When tetragonal Hf$_{3}$C$_{2}$N in I4/mmm, tetragonal (spin-orbit: if heavy) is calculated with the Boltzmann equation for a metal (on r2SCAN's electron-phonon coupling, with PBEsol's spin-orbit correction), the ρ$_{ph}$(300 K) is 12.98 μΩ-cm, the minimum over directions of the phonon-limited resistivity ρ at room temperature (r2SCAN, with SOC correction if any) is 12.90 μΩ-cm, the resistivity anisotropy ρ$_{max}$/ρ$_{min}$ (r2SCAN, with any spin-orbit correction) is 1.01, the r2SCAN electron mean free path at room temperature, including any spin-orbit correction is 11.6 nm, the electron transport relaxation time τ$_{tr}$ at room temperature (Drude model, r2SCAN, incl. any SOC correction) is 11.6 fs and the electrical resistivity of a square nanowire 8 nm wide at room temperature (r2SCAN, with any SOC correction) is 23.4 μΩ-cm.

We ran PBEsol on cubic Pd$_{3}$YO$_{4}$ in Pm$\bar{3}$n, cubic and found that its cell volume per atom is 12.0 Å3/atom.

We ran r2SCAN on cubic W$_{2}$Gd$_{3}$P$_{3}$N$_{12}$ in Ia$\bar{3}$d, cubic and found that its minimum optical vibrational frequency is -110 cm-1.

We ran r2SCAN on rhombohedral Sr$_{6}$ScAlB$_{6}$O$_{18}$ in R$\bar{3}$, rhombohedral and found that its modulus of rigidity is 55 GPa and its Young modulus is 139 GPa.

When ISe4SnTl3Zr in P2_1, monoclinic is calculated with r2SCAN+rVV10, the ρ is 6.89 g/cc, the energy above the convex hull of competing phases is 34 meV atom⁻¹ and the cohesive energy is 3.71 eV atom⁻¹.

We ran r2SCAN on brannerite-type magnesium metavanadate and found that its net spin moment is 0.00 Bohr magnetons per atom.

When trigonal Rb$_{2}$PtF$_{6}$ (rubidium hexafluoroplatinate(IV)) in P$\bar{3}$m1, trigonal is calculated with r2SCAN0 (remark: without LO-TO splitting), the highest Γ-point phonon frequency is 623 cm-1.

When orthorhombic Pt$_{2}$ZnCu$_{5}$O$_{8}$ in Cmmm, orthorhombic is calculated with r2SCAN+U, the net spin moment is 0.00 Bohr magnetons per atom.

When rhombohedral Mn$_{2}$Pb$_{7}$Si$_{6}$O$_{21}$ in R$\bar{3}$, rhombohedral is calculated with r2SCAN, the ρ is 6.57 g/cc, the energy above the convex hull of competing phases is 15 meV atom⁻¹ and the cohesive energy is 5.42 eV atom⁻¹.

We ran Boltzmann equation in PET-MAD, on a structure that the potential relaxed and DFT didn't on orthorhombic InK$_{2}$RbAs$_{2}$ in Ibam, orthorhombic (temperature: 300) and found that its relative coherence contribution to the lattice thermal conductivity at room temperature (BTE, machine-learned potential) is 29.00 %, its relative weight of the four-phonon channel in the scattering of phonons that carry heat, from MLIP-based Boltzmann transport at room temperature is 22.0 %, its MLIP-BTE mean free path Λ$_{50}$ at 50% thermal conductivity accumulation at room temperature is 3.3 nm, its lattice thermal conductivity along the a axis at room temperature from the Boltzmann transport equation with a machine learning interatomic potential is 0.57 W/mK, its κ$_{L}$ along b at room temperature (BTE, MLIP) is 0.40 W/mK and its c-axis lattice thermal conductivity at room temperature from the Boltzmann transport equation with a machine-learned potential is 0.59 W/mK.

When triclinic WAl$_{6}$O$_{12}$ in P$\bar{1}$, triclinic (temperature: 300) is calculated with r2SCAN, the c-axis phonon thermal conductivity κ$_{ph}$ at room temperature (Boltzmann transport equation, r²SCAN meta-GGA) is 7.02 W/mK.

When cubic NbHfBaKO$_{6}$ in F$\bar{4}$3m, cubic is calculated with DD-r2SCANH with spin-orbit coupling, the excess of the smallest direct bandgap over the fundamental bandgap at the DD-r2SCANH level is 0.00 eV.

When Y4Sn2Se5 in Immm is calculated with r2SCAN, the theoretical E$_{g}$ is 0.00 eV.

When trigonal Zr$_{3}$Li$_{2}$N$_{4}$ in P$\bar{3}$m1, trigonal is calculated with r2SCAN, the formation energy is -1.44 eV atom⁻¹.

When orthorhombic CuCs$_{3}$Si$_{4}$ in Pmmn, orthorhombic is calculated with HSE06, the net spin moment is 0.00 Bohr magnetons per atom.

We ran r2SCAN+rVV10 on tetragonal K$_{8}$CsBr(103) in I4/mmm, tetragonal (remark: perhaps lowered by a distortion) and found that its γ$_{surf}$ is 0.16 J m-2.

When trigonal Al$_{3}$SiCN$_{3}$ in P3m1, trigonal is calculated with HSE06, the theoretical E$_{g}$ is 4.78 eV.

We ran r2SCAN on the (102) surface of CeMgSbN in P4/nmm and found that its γ$_{surf}$ is 0.56 J m-2.

When orthorhombic IrRu$_{7}$O$_{16}$ in Immm, orthorhombic is calculated with r2SCAN, the E$_{p}$,mid/E$_{p}$,max of the three principal plasma energies is 1, the α$_{sol}$ (flat surface) is 57 %, the light transmittance τ$_{v}$ of a layer of thickness 10 nm under daylight illumination is 59 %, the plasmonic FOM (−Re ε/Im ε) at 633 nm is 0.18, the power reflection coefficient at 633 nm is 45 % and the polarised reflectance contrast ΔR at 633 nm is 10 points.

We ran r2SCAN on hexagonal Cu$_{2}$Ge(10$\bar{1}$0) in P$\bar{6}$2m, hexagonal and found that its γ$_{surf}$ is 0.29 J m-2.

We ran HSE06, on the structure from r2SCANh on olivine-type lithium lutetium silicate and found that its high-frequency dielectric constant (HSE06) is 2.93.

We ran HSE06 on trigonal Al$_{2}$Be$_{2}$MgN$_{4}$ in P$\bar{3}$m1, trigonal and found that its theoretical lowest direct bandgap is 4.13 eV, its ρ is 3.20 g/cc and its energy above the convex hull of competing phases is 89 meV atom⁻¹.

We ran r2SCAN+rVV10 on HgInGaTe4 in P212121 and found that its theoretical Kane energy E$_{P}$ of the lowest direct interband transition is 4.45 eV and its theoretical offset of the absorption edge above E$_{g}$ is 0.21 eV.

We ran r2SCAN on rhombohedral WIn$_{6}$O$_{12}$ in R$\bar{3}$, rhombohedral and found that its ρ is 7.55 g/cc, its energy above the convex hull of competing phases is 7 meV atom⁻¹ and its cohesive energy is 4.91 eV atom⁻¹.

We ran r2SCAN on rhombohedral In$_{5}$LiNa$_{2}$K$_{2}$O$_{10}$ in R$\bar{3}$m, rhombohedral and found that its ρ is 5.57 g/cc, its energy above the convex hull of competing phases is 9 meV atom⁻¹ and its cohesive energy is 4.15 eV atom⁻¹.

We ran r2SCAN on monoclinic Lu$_{2}$Ge$_{2}$O$_{7}$ (lutetium pyrogermanate) in C2/m, monoclinic and found that its cell volume per atom is 13.6 Å3/atom. In experiments on Lu2Ge2O7 (P41212), the volume is 12.43 Å³/atom (diffraction).

We ran r2SCAN on tetragonal CaAl$_{2}$O$_{4}$ (monocalcium aluminate) in I$\bar{4}$, tetragonal and found that its cell volume per atom is 13.6 Å3/atom. In the lab, CaAl2O4 (P21/c) shows a volume of 12.73 Å³/atom (diffraction).

When rhombohedral NbTa$_{3}$Li$_{4}$O$_{12}$ in R3, rhombohedral is calculated with r2SCAN, the bulk modulus B$_{0}$ is 129 GPa.

When trigonal Ga$_{2}$ZnON$_{2}$ in P3m1, trigonal (temperature: 300, grain: 20) is calculated with HSE06, the highest principal lattice thermal conductivity at room temperature from the Peierls–Boltzmann equation with the HSE06 hybrid functional is 63.63 W/mK, the mean phonon thermal conductivity κ$_{ph}$ at room temperature for isotopically pure material (Boltzmann transport, HSE06) is 63.72 W/mK, the four-phonon scattering fraction for heat-carrying phonons at room temperature (BTE, HSE06) is 4.8 %, the phonon mean-free-path at a normalised accumulated thermal conductivity of 0.5 at room temperature (Peierls–Boltzmann equation, HSE06) is 202.3 nm, the κ$_{L}$ along a at room temperature (HSE06, BTE) is 63.63 W/mK and the lattice thermal conductivity along the b axis at room temperature from the Boltzmann transport equation with HSE06 is 63.63 W/mK.

We ran r2SCAN+U on orthorhombic Sr$_{3}$WO$_{6}$ (tristrontium tungstate) in Cmce, orthorhombic and found that its net spin moment is 0.00 Bohr magnetons per atom.

We ran Boltzmann equation in r2SCAN+U on 2H-copper aluminum oxide (temperature: 300) and found that its average lattice thermal conductivity at room temperature (r2SCAN+U) is 62.3 W/mK, its lowest directional κ$_{L}$ at room temperature (r2SCAN+U, phonon BTE) is 54.90 W/mK, its ratio of maximum to minimum directional lattice thermal conductivity at room temperature from the Boltzmann transport equation with r2SCAN+U is 1.41, its average phonon linewidth-to-frequency ratio at room temperature from the Boltzmann transport equation with r2SCAN+U is 1.43 % and its coherence fraction κ$_{C}$/κ$_{L}$ at room temperature (r2SCAN+U, BTE) is 0.42 %. In experiments on CuAlO2 (delafossite, R-3m), the thermal conductivity is 3.5 W/(m K) (298 K).

When orthorhombic ErSi (erbium monosilicide) in Pnma, orthorhombic is calculated with r2SCAN+rVV10 (remark: 4f moments left out), the net spin moment is 0.00 Bohr magnetons per atom.